| Compound | Space group | System | Theory | Calculated band gap [eV] | lab value |
|---|---|---|---|---|---|
| InAlB2P4 | P3m1 | -4.5% biaxial strain in (0001), no Poisson relaxation | vdW-DF-C09 | 0.0 | - |
| barium lead tantalum selenide BaPbTa2Se6 | P4/mmm | - | HSE06 | 0.0 | - |
| cesium lithium zirconium fluoride CsLiZrF6 | P312 | ε_biax = -3% in the (0001) plane | evGW0@r2SCAN | 11.0 | - |
| AgHgPS4 | I-4 | - | r2SCANh | 2.4 | AgHgPS4 (Pc): band gap = 2.63 eV (optical band gap) |
| CaY2Au2AgIn3 | Cm | - | HSE06 | 0.0 | - |
| Ag4Cl2IBr | Fmm2 | - | HSE06 | 2.5 | - |
| Li3SbS4 | I4/mmm | at a pressure of 6 GPa | LDA | 0.0 | - |
| C5H10F6N2O4Se2 | P21/c | - | r2SCAN+D3(BJ) | 4.9 | - |
| In4BAs3Sb2 | R3m | ε_biax = +1% in the (11-20) plane | PBEsol | 0.0 | - |
| Sr9Te2SeC9 | P-62m | with the lattice vectors of Ca9Te2SeC9 | rSCAN | 1.2 | - |
| lithium magnesium iron oxide LiMgFeO3 | Imm2 | +0.75% axial strain in the [001] direction | HSE06 | 3.4 | - |
| nickel telluride Ni3Te4 | R-3m | - | HSE06 | 0.0 | - |
| SrZrFe4Ge4 | C2/m | spins ferromagnetic | PBEsol | 0.0 | - |
| intermetallic TaV3Cu4 | Pmm2 | - | PBEsol | 0.0 | - |
| SnGeS2Se2 | Cm | ε_biax = -1% in the (100) plane | AK13 | 1.1 | - |
| TlInCuCl2Br2 | I4mm | - | SG4 | 0.0 | - |
| intermetallic Cr3Co | Pm-3n | -0.8% axial strain in the [001] direction | HSE06 | 0.0 | - |
| molybdenum copper telluride MoCu3Te4 | P-43m | - | r²SCAN | 0.0 | - |
| lanthanum nickel platinum oxide La4Ni3PtO10 | P-1 | - | HSE06 | 2.8 | - |
| La6GeTe3S2 | C2/m | - | HSE06 | 0.0 | - |
| MgCdZnHgS4 | I-4 | - | r²SCAN | 1.7 | - |
| sodium mercury gallium sulfide NaHg2GaS4 | I-42m | - | PBEsol | 0.8 | - |
| 3R-GaSe | - | +1.6% axial strain in the [1-100] direction | LDA | 0.6 | unstrained GaSe (R3m): band gap = 2.0 eV |
| Gd2CN2O2 | P-3m1 | - | HSE06 | 5.0 | - |